AgBi(SO4)2 (R-3) / r²SCAN / effective mass of conduction electrons within the a–b plane: 0.62 m₀ / effective electron mass in the c direction: 0.89 m₀
LaMn3Si2 (C2/m) / r²SCAN / shear modulus G: 56.0 GPa / modulus of elasticity: 136 GPa / Poisson's ratio: 0.22 / density ρ: 5.52 g/cm³ / bulk modulus (K): 79.9 GPa / universal anisotropy: 0.39
trigonal BGe6V10 (P-31m) / r²SCAN / 3d-projected local density of states at the Fermi level per eV per vanadium atom: 0.99 / 4s-projected local density of states at the Fermi level per eV per germanium atom: 0.004 / 4p-projected local density of states at the Fermi level per eV per germanium atom: 0.064 / 2p-projected local density of states at the Fermi level per eV per boron atom: 0.032
monoclinic Ca6CuPd3 (P21/m) / r²SCAN / 3d-projected local density of states at the Fermi level per eV per calcium atom: 0.39 / 4d-projected local density of states at the Fermi level per eV per palladium atom: 0.081 / 3d-projected local density of states at the Fermi level per eV per copper atom: 0.055
tetragonal MnPd9Ti2 (P4/mmm) / r²SCAN / shortest Ti–Pd bond length: 2.69 Å / shortest Pd–Pd distance: 2.74 Å / shortest Mn–Pd bond length: 2.75 Å
monoclinic FeLa2MgO6 (C2/m) / r2SCAN+U / ratio of bulk modulus to shear modulus: 2.05 / longitudinal sound velocity: 6.27 km/s / shear wave velocity: 3.41 km/s / average speed of sound: 3.81 km/s / Θ_D: 495 K / amorphous limit of the lattice thermal conductivity: 1.4 W m-1 K-1
CoRuSi (P4/nmm) / r²SCAN / cell volume per atom: 12.2 Å³/atom
monoclinic Ca13In14 (C2/m) / r²SCAN / g(E_F): 0.46 per eV per atom
VIrAl2 (Fm-3m) / r²SCAN / cell volume per atom: 14.0 Å³/atom
orthorhombic Nb2W (Fmmm) / r²SCAN / E_form: -0.02 eV per atom
tetragonal Hf3Pd4Sb4 (I-42m) / r2SCAN with spin–orbit coupling / spin-orbit-induced spin splitting in the valence band: 27 meV / α (VB spin splitting): 0.22 eV Å / CB spin splitting: 0.00 meV / conduction-band spin-splitting coefficient α: 0.25 eV Å
CsKTl2F4 (P2/m) / r²SCAN / E_form: -2.33 eV per atom
trigonal F6KTlW (P-31c) / r2SCAN+U / average partial charge on potassium by Bader partitioning: 0.91 e / average partial charge on thallium by Bader partitioning: 0.92 e / average partial charge on tungsten by Bader partitioning: 2.73 e / average partial charge on fluorine by Bader partitioning: -0.76 e
tetragonal CuHoP2 (P4/nmm) / r²SCAN / volume-normalized absorption cross section of a small nanosphere in water (400–700 nm): 17 μm²/μm³ / volume-normalized absorption cross section of a small nanosphere in water (700–1350 nm): 6.6 μm²/μm³
orthorhombic Ga5La2Pd4 (Fmmm) / r²SCAN / per-atom electron population of the occupied La(5d) states: 2.1 / occupied La 5d band centre relative to E_F: -2.41 eV / per-atom electron population of the occupied La(4f) states: 0.2 / occupied La 4f band centre relative to E_F: -2.04 eV / per-atom electron population of the occupied Pd(4d) states: 9.2 / occupied Pd 4d band centre relative to E_F: -3.42 eV
orthorhombic AsS (Pbcn) / r2SCAN+rVV10 / cell volume per atom: 22.3 Å³/atom [observed: AsS (P21/c): volume 24.91 Å³/atom (296 K, diffraction)]
RbLaF4 (Pnma) / r²SCAN / per-atom electron population of the occupied Rb(4p) states: 6.0 / DOS-weighted average of E − E_VBM over occupied Rb 4p states: -6.65 eV / per-atom electron population of the occupied La(5d) states: 0.9 / DOS-weighted average of E − E_VBM over occupied La 5d states: -1.86 eV / per-atom electron population of the occupied La(4f) states: 0.2 / DOS-weighted average of E − E_VBM over occupied La 4f states: -1.13 eV
hexagonal Mg2NSn (P63/mmc) / r²SCAN / electronic density of states N(E_F) with SO coupling: 0.24 per eV per atom
CsRb2Pa3S8 (Cm) / r2SCAN+rVV10 / shortest Pa–S bond length: 2.65 Å / shortest Rb–S bond length: 3.15 Å / shortest Cs–S bond length: 3.26 Å
Ca2CrNb2O8 (P-1) / HSE06 / theoretical bandgap: 2.81 eV
monoclinic Cl3H9N3Rh (P21/m) / r2SCAN+rVV10 / E_form: -0.67 eV per atom
monoclinic F4O2ReTl2 (C2/m) / r2SCAN+rVV10 / theoretical minimum vertical gap between the valence and conduction bands: 1.89 eV / theoretical E_gap with SO coupling: 1.71 eV
Ta2NiTe7 (C2/m) / r2SCAN+rVV10 / average partial charge on nickel by Bader partitioning: -0.01 e / average partial charge on tantalum by Bader partitioning: 1.38 e / average partial charge on tellurium by Bader partitioning: -0.39 e
triclinic BaF5Pd (P-1) / r²SCAN / average partial charge on barium by Bader partitioning: 1.77 e / average partial charge on palladium by Bader partitioning: 1.49 e / average partial charge on fluorine by Bader partitioning: -0.65 e